First-principles data

Compound & Space group & System & Functional & Remark & Result & experimental value \\
\hline
NbIr2 & I41/amd & (001) surface, 6.0 Å film & DFT-r2SCAN & - & E_vac − EF 4.97 eV & - \\
Zr6C2O & Pnnm & (010) surface, 5.6 Å film & DFT-HSE06 & - & computed electronic band gap 0.00 eV & - \\
Ba2SrFe3O9 & P-3m1 & - & PET-OMat-S (machine-learned potential) & - & B0 119 GPa & - \\
Cs2CaSe2 & Ibam & - & DFT (LDA) & doubtful: it includes the strain energy of another functional's geometry & heat of formation -1.59 eV per atom & - \\
V3AlN & Cmcm & - & DFT-r2SCAN & - & elastic Debye temperature θD 555.5 K & - \\
paratellurite (TeO₂) & - & - & DFT-PBEsol & - & atomic volume 14.6 Å³/atom & volume 14.66 Å³/atom (diffraction) \\
hexagonal Co3 La3 Sb1 & P6₃/m, hexagonal & substitutional Pb impurity at the Sb site, 1 out of 4 & DFT-HSE06 & doubtful: the cells may be in different spin or electronic states, so their differences needn't come from the stated change & substitution energy 0.98 eV & - \\
trigonal Cr1 K1 O6 Os1(112̄0) surface & P312, trigonal & slab thickness = 5.1 Å & DFT-PBEsol & not the ground state & magnetic moment per atom 0.11 μB/atom & - \\
rhombohedral F6 K1 P1(112̄0) surface & R3̄, rhombohedral & slab thickness = 7.3 Å & GAM & - & E_vac − E_VBM 9.19 eV & - \\
Mg3Y2Au4 & P-3m1 & - & DFT-HSE06 & doubtful: it includes the strain energy of another functional's geometry & heat of formation -0.67 eV per atom & - \\
rhombohedral As3 La8 P1 Se4 & R3̄m, rhombohedral & substitutional Sr impurity at the La site (next to 2 As, 1 P and 3 Se), 1 out of 16 & DFT-r2SCAN & - & unit cell dimension a 8.680 Å; unit-cell parameter c 21.38 Å; mean dopant–neighbour distance over the 6 closest atoms 3.112 Å; relative variation of the volume per atom 0.441 % & - \\
triclinic H4 K3 Na1 S4 & P1, triclinic & - & DFT-PBEsol & - & strong-absorption onset (α = 10 μm⁻¹) 4.980 eV; optical reflectivity at a wavelength of 589 nm 6.844 %; refractive index n (λ = 589 nm) 1.709; extinction coefficient at 589 nm 0.000; refractive index n (λ = 193 nm) 1.976; extinction coefficient at 193 nm 0.916 & - \\
rhombohedral O6 Pb2 Ti1 Zr1 & R3m, rhombohedral & substitutional Ta impurity at the Ti site, 1 out of 4 & DFT-PBEsol & - & substitution energy 1.14 eV & - \\
trigonal Al2 C4 Ta3 Zr3 & P3m1, trigonal & - & DFT-HSE06 & - & average DOS within approximately ±0.4 eV of the Fermi level 0.265 states/eV per atom & - \\
F1 In1 S4 Sb2 & - & substitutional Mg impurity at the Sb site (5-fold site) in a sheet, 1 out of 8 & DFT-HSE06 & - & unit cell dimension a 3.833 Å; b-axis length 16.25 Å; vertical distance between the top and bottom atoms 5.277 Å; mean dopant–neighbour distance over the 5 closest atoms 2.576 Å; relative change in area per atom -2.887 % & - \\
trigonal Au2 Ge2 Mg1 Sr1(112̄0) surface & P3̄m1, trigonal & slab thickness = 8.9 Å & DFT-HSE06 & doubtful & average DOS within approximately ±0.2 eV of the Fermi level 0.381 states/eV per atom & - \\
triclinic Pt1 Se8 Sn2 Ti1 & P1, triclinic & - & rev-vdW-DF2 & - & average DOS within approximately ±0.4 eV of the Fermi level 0.359 states/eV per atom & - \\
rhombohedral Ge2 Se1 Te1(112̄0) surface & R3m, rhombohedral & slab thickness = 8.2 Å & DFT-HSE06 & - & E_vac − E_VBM 5.18 eV & - \\
cubic Cs2 F6 Ga1 Rb1(110) surface & Fm3̄m, cubic & slab thickness = 9.7 Å & r²SCAN+rVV10+SOC & - & conduction band minimum below the vacuum level 1.41 eV & - \\
Ti3Pd3Ge2Si & P-62m & - & HSEsol & - & computed electronic band gap 0.00 eV & - \\
BaSrAu4 & Immm & - & DFT-r2SCAN & - & heat of formation -0.80 eV per atom & - \\
RuO3 & P6322 & (11-20) surface, 7.1 Å film & DFT-PBEsol & - & average DOS within approximately ±0.2 eV of the Fermi level 0.560 states/eV per atom & - \\
monoclinic C3 Ti2 Zr2(001) surface & C2/m, monoclinic & slab thickness = 10.5 Å & r²SCAN+rVV10 & - & average DOS within approximately ±0.2 eV of the Fermi level 0.657 states/eV per atom & - \\
triclinic Hf1 N8 Nb5 Ta2 & P1, triclinic & neutral Nb antisite on the Ta site (site 1 of 2), 32-site supercell, all Δμ = 0 relative to the elemental phases & WC & doubtful: it includes the strain energy of another functional's geometry & defect formation energy -0.16 eV & - \\